Simulation summary

| Formula | Space group | Case | Theory | Result | experimental value |
|---|---|---|---|---|---|
| Ga2SeS | - | sheet | DFT (PBEsol) | lattice parameter a 3.671 Å; average distance from each atom to its closest neighbor 2.408 Å; thickness between the outermost atoms 4.727 Å | - |
| Y4MgZnS8 | F-43m | +1.5% uniaxial strain along [111] | DFT (r2SCAN) | lattice parameter a 11.08 Å; mass density 3.431 g/cm^3; average distance from each atom to its closest neighbor 2.529 Å; minimum first-shell coordination distance d_min of Mg 2.478 Å; d_max from Mg to its first coordination shell 2.493 Å; mean transverse strain ε_trans -0.423 % | - |
| La3Fe13B2 | P6/mmm | - | DFT (PBE) | lattice parameter a 5.176 Å; lattice parameter c 11.06 Å | - |
| TaNbO5 | Pm | - | DFT (LDA) | lattice parameter a 3.798 Å; lattice parameter c 6.714 Å; mass density 6.308 g/cm^3; lattice parameter β (conventional cell) 106.3 °; d_max from O to its first coordination shell 2.221 Å | - |
| ordered Ta1.5Nb1.5Ga | Pmm2 | - | DFT (PBEsol) | lattice parameter a 5.068 Å; unit-cell parameter b 5.181 Å; lattice parameter c 5.126 Å; mass density 11.86 g/cm^3; average distance from each atom to its closest neighbor 2.612 Å; minimum first-shell coordination distance d_min of Nb 2.503 Å | - |
| SiO2 | P212121 | - | DFT (PBEsol) | lattice parameter a 7.035 Å; unit-cell parameter b 7.134 Å; lattice parameter c 7.134 Å; mass density 2.229 g/cm^3; average distance from each atom to its closest neighbor 1.620 Å; minimum Si–neighbor distance d_min 1.620 Å | a = 7.09, b = 7.22, c = 7.3 Å (diffraction, on the paper's own axes), density 2.239 g/cm³ (β-tridymite, 428 K) |
| InSbPAs | Pmm2 | +0.75% biaxial strain in the (010) plane | DFT (PBEsol) | lattice parameter a 4.010 Å; unit-cell parameter b 5.524 Å; lattice parameter c 4.098 Å; mass density 6.264 g/cm^3; average distance from each atom to its closest neighbor 2.693 Å; minimum first-shell coordination distance d_min of P 2.691 Å | - |
| NbCrC | P4/nmm | - | DFT (r2SCAN) | lattice parameter a 3.116 Å; lattice parameter c 7.132 Å; mass density 7.528 g/cm^3; average distance from each atom to its closest neighbor 2.041 Å | - |